Q: What does MS-B86bl give for BaP2O4H4 (space group Ccce, #68) (uniaxial strain ε = +0.5% along [001])?
A: The effective mass of electrons is 0.73 m_0.

Task: estimate the r2SCAN meta-GGA result for AgHf2N3 (space group P-3m1, #164) (remark: without LO-TO splitting).
Answer: top zone-centre optical mode 641 cm⁻¹

Task: estimate the DFT (PBEsol) result for RuCu3Al4 (space group Cmmm, #65).
Answer: cell volume per atom 13.0 Å^3/atom

Task: estimate the HSE06 hybrid DFT result for RbLiTeBr4Cl2 (space group C2, #5) (same cell size and shape as CsLiTeBr4Cl2).
Answer: theoretical bandgap 3.46 eV

Task: estimate the TM result for SrAuAs (space group P-6m2, #187) (ε_biax = +2.4% in the (0001) plane, all other strains zero).
Answer: theoretical bandgap 0.00 eV

In the lab, CsH5P2O8 (P-1) shows a volume of 12.22 Å³/atom (diffraction).
Q: What does r2SCAN meta-GGA give for CsH5P2O8 (space group P-1, #2)?
A: The cell volume per atom is 12.1 Å^3/atom.

Task: estimate the HSE06 hybrid DFT result for MgCdS2 (space group P3m1) (+2% biaxial strain in the (10-10) plane).
Answer: theoretical minimum direct band gap 2.834 eV, hole effective mass mh* harmonically averaged over directions 0.583 m_0, strain energy 5.076 meV per atom and mean in-plane stress σ∥ (positive = tensile) 1.689 GPa

Task: estimate the DFT (PBEsol) result for Y2CoCuO6 (space group R-3, #148) (remark: doubtful).
Answer: largest local magnetic moment (spin contribution) 0.704 Bohr magnetons

Experiment gives Fe0.5Ni0.5 (alloy, Fm-3m) a saturation moment per atom of 1.56 μB (single crystal, 300 K, disordered, volume magnetization).
Q: What does DFT (PBEsol) give for L10 NiFe (space group P4/mmm) (remark: not the ground state)?
A: The total magnetic moment per atom is 0.00 μB per atom.

Task: estimate the MACE-MPA-0 (machine-learned potential) result for Ba2BiNbO6 (space group C2/m, #12).
Answer: heat of formation -2.59 eV per atom

In the lab, CaSnO3 (R-3) shows a band gap of 4.4 eV (powder, optical absorption).
Task: estimate the HSE06 hybrid DFT result for CaSnO3 (calcium stannate) (space group R-3, #148).
Answer: theoretical bandgap 4.82 eV

Task: estimate the HSE06 hybrid DFT result for La3Au2Si4 (space group C2/m, #12).
Answer: DOS within ~0.2 eV of EF 0.390 states/eV per atom